NbSF2 in P4/mmm, tetragonal by SevenNet-l3i5 (machine-learned potential) -> frequency of the lowest Γ-point optical mode (negative values denote imaginary frequencies) 103.6 cm⁻¹
α-Ti in P63/mmc, +1.8% shear strain between [0001] and [1-100] by MEAM (force field) -> frequency of the lowest Γ-point optical mode (negative values denote imaginary frequencies) 170.4 cm⁻¹
SnGeSi2O8 in P3, trigonal by MACE-MPA-0 (machine-learned potential) -> frequency of the lowest Γ-point optical mode (negative values denote imaginary frequencies) -64.07 cm⁻¹
bismuth titanium cobalt oxide (Bi2TiCoO6) in Fm-3m, cubic by SevenNet-l3i5 (machine-learned potential) -> frequency of the lowest Γ-point optical mode (negative values denote imaginary frequencies) -281.1 cm⁻¹
Ta4GeC3 in P-43m by DFT-LDA -> frequency of the lowest Γ-point optical mode (negative values denote imaginary frequencies) 96.46 cm⁻¹
intermetallic TiTaNbCo9 in P4mm, tetragonal by MACE-MPA-0 (machine-learned potential) -> frequency of the lowest Γ-point optical mode (negative values denote imaginary frequencies) 96.94 cm⁻¹
cubic perovskite MgKH3 by SevenNet-l3i5 (machine-learned potential) -> frequency of the lowest Γ-point optical mode (negative values denote imaginary frequencies) 175.3 cm⁻¹
strontium copper oxide (SrCu2O2) in I4_1/amd, tetragonal, +0.8% biaxial strain in the (001) plane by GGA-PBE -> frequency of the lowest Γ-point optical mode (negative values denote imaginary frequencies) 54.36 cm⁻¹, mean high-frequency relative permittivity 5.856, zero-frequency electronic refractive index (directional average) 2.420
BaGeO3 in Amm2, orthorhombic by GGA-PBEsol -> frequency of the lowest Γ-point optical mode (negative values denote imaginary frequencies) 99.05 cm⁻¹
ordered Hf0.4Zr0.6S2, 2D sheet, -1.2% biaxial strain in its plane by r2SCAN meta-GGA -> frequency of the lowest Γ-point optical mode (negative values denote imaginary frequencies) 26.95 cm⁻¹
cadmium mercury zinc sulfide (CdHgZnS3) in P3m1, trigonal, -2% biaxial strain in the (0001) plane by PET-MAD-S 1.6 (machine-learned potential) -> frequency of the lowest Γ-point optical mode (negative values denote imaginary frequencies) 24.41 cm⁻¹
intermetallic CoCu2 in P-3m1, trigonal by EAM (force field) -> frequency of the lowest Γ-point optical mode (negative values denote imaginary frequencies) 94.33 cm⁻¹
lead zirconium oxide (PbZrO3) in Pm-3m, cubic, on the lattice of PbTiO3 by GGA-PBEsol -> frequency of the lowest Γ-point optical mode (negative values denote imaginary frequencies) -218.4 cm⁻¹
B1 NdS, +1.2% uniaxial strain along [001] by CHGNet 0.3.0 (machine-learned potential) -> frequency of the lowest Γ-point optical mode (negative values denote imaginary frequencies) 163.1 cm⁻¹
CaMnF4 in I4/mcm by GGA-PBE -> frequency of the lowest Γ-point optical mode (negative values denote imaginary frequencies) -72.40 cm⁻¹
MoSeTe, 2D sheet by GGA-PBE -> frequency of the lowest Γ-point optical mode (negative values denote imaginary frequencies) 133.4 cm⁻¹
TiSi5C6 in P3m1, trigonal by GGA-PBE -> frequency of the lowest Γ-point optical mode (negative values denote imaginary frequencies) 82.04 cm⁻¹, mean high-frequency relative permittivity 8.998, zero-frequency electronic refractive index (directional average) 3.000
Cd2BeS2Se in P3m1, trigonal by GGA-PBE -> frequency of the lowest Γ-point optical mode (negative values denote imaginary frequencies) 29.89 cm⁻¹
BiSb3SeTe5, 2D sheet by PET-OMAD-S (machine-learned potential) -> frequency of the lowest Γ-point optical mode (negative values denote imaginary frequencies) 28.82 cm⁻¹
Sn2Si2CGe3 in Cmm2, orthorhombic by SevenNet-l3i5 (machine-learned potential) -> frequency of the lowest Γ-point optical mode (negative values denote imaginary frequencies) 54.26 cm⁻¹
intermetallic FeCo2Ni in P4/mmm, tetragonal by SevenNet-l3i5 (machine-learned potential) -> frequency of the lowest Γ-point optical mode (negative values denote imaginary frequencies) 154.1 cm⁻¹
B2NAs in P-4m2, tetragonal by GFN1-xTB (tight binding) -> frequency of the lowest Γ-point optical mode (negative values denote imaginary frequencies) 310.5 cm⁻¹
TeO3 in R-3c, rhombohedral, at 5 GPa by PET-MAD-S 1.6 (machine-learned potential) -> frequency of the lowest Γ-point optical mode (negative values denote imaginary frequencies) 231.5 cm⁻¹
LaAlO3 in P-3m1 by GGA-PBEsol -> frequency of the lowest Γ-point optical mode (negative values denote imaginary frequencies) -129.2 cm⁻¹, mean high-frequency relative permittivity 4.949, zero-frequency electronic refractive index (directional average) 2.225, double refraction (n_e − n_o) -0.166; vs observed: LaAlO3 (R-3c): refractive index = 2 (at 1240 nm, spectroscopic ellipsometry); LaAlO3 (phase not stated): electronic permittivity = 4